| crystal | symmetry | case | experimental value | method | remark | result |
|---|---|---|---|---|---|---|
| Ta2AsP | Imm2 | - | - | rev-vdW-DF2 | - | heat of formation -0.74 eV/atom |
| ZrVPt2Si2 | Pmn21 | spins ferromagnetic | - | LAK | doubtful: it includes the strain energy of another functional's geometry | heat of formation -0.95 eV/atom |
| AuIn | P4/mmm | Cmmm starting structure | AuIn (phase not stated): formation enthalpy -10.8 kcal/mol (298.15 K) | PBEsol | - | heat of formation -0.15 eV/atom |
| B6Sb | R-3m | - | - | PBE | - | θD from elastic constants 848.1 K |
| AuO2 | Fd-3m | - | - | r2SCAN | doubtful | DOS within ~0.4 eV of EF 0.877 states/eV per atom |
| Ba3Ti2SnO9 | Cmmm | - | - | PBE | - | heat of formation -2.78 eV/atom |
| TiNbAlC | P-3m1 | P-3m1 configuration, 0% heteroatomic pairs | - | r2SCAN | - | DOS within ~0.4 eV of EF 0.327 states/eV per atom |
| BaMg2P2 | P-3m1 | - | - | PBEsol | - | heat of formation -0.96 eV/atom |
| TaO2 | - | sheet | - | r2SCAN+SOC | - | workfunction 6.92 eV |
| W5MoN6 | P-6m2 | - | - | r2SCAN | - | volume 10.2 Å^3/atom |
| TaTi3Si2Ge2 | Pmmm | -3% biaxial strain parallel to (100) | - | PBE | - | strain-induced change in total energy 18.31 meV/atom; avg. in-plane stress (+ = tension) -6.064 GPa |
| CsAsBr4 | Cmmm | - | - | HSE06@PBE | - | calculated band gap 2.51 eV |
| PbBi2SnO6 | R3 | -1% biaxial strain parallel to (10-10) | - | MACE-MPA-0 (machine-learned potential) | - | strain-induced change in total energy -0.820 meV/atom; avg. in-plane stress (+ = tension) -0.633 GPa |
| SiC | P6_3/mmc | - | - | PBE | - | DOS within ~0.2 eV of EF 0.113 states/eV per atom |
| Ni4TiGeO8 | F-43m | - | - | PBEsol | - | lattice parameter a 8.235 Å; mass density 5.748 g/cm³; ⟨dNN⟩ 1.879 Å; smallest first-neighbour distance of germanium 1.805 Å; longest Ge–neighbour distance in the first coordination sphere 1.805 Å |
| NaPO3 | R-3c | +3% biaxial strain parallel to (0001) | - | LDA | - | calculated band gap 3.33 eV |
| Zn2Cd2SeTe3 | R3m | -2.4% biaxial strain in the (0001) plane | - | PBE | - | strain-induced change in total energy 9.634 meV/atom; avg. in-plane stress (+ = tension) -2.026 GPa |
| PtPdSi2 | Pmn2_1 | -1% biaxial strain parallel to (001) | - | PBE | - | calculated band gap 0.00 eV |
| Pb2SnS2Se | Imm2 | -3% biaxial strain parallel to (001) | - | LDA | - | strain-induced change in total energy 17.84 meV/atom; avg. in-plane stress (+ = tension) -4.015 GPa |
| CdGaAlSe4 | I-4 | - | - | LDA | - | heat of formation -0.69 eV/atom |
| β-NaS | - | -0.5% biaxial strain parallel to (0001) | - | PBEsol | - | frequency of the lowest Γ-point optical mode (negative values denote imaginary frequencies) 63.97 1/cm |
| BiSb3Te6 | R3m | uniaxial strain ε = -1.2% along [1-100] | - | PBE+D3(BJ) | - | mean ε_trans 0.400 % |
| SnS2 | I-42d | - | SnS2 (2H polytype, hexagonal layered, P-3m1): band gap 2.48 eV (single crystal, 0 K, FTIR optical absorption) | PBE0@PBE | - | calculated band gap 3.26 eV |
| LiAlSe2 | R3m | - | - | PET-OMat-S (machine-learned potential) | - | heat of formation -0.98 eV/atom |